[DFT-LDA] WMoSeTe3 (Pm): calculated smallest direct gap = 0.842 eV
[HSE06@PBE] 2H-WS2 (P63/mmc), sheet, 1 layer: ionization potential = 5.89 eV [observed: WS2 (R3m): ionisation energy = 5.74 eV (film, 1 layer)]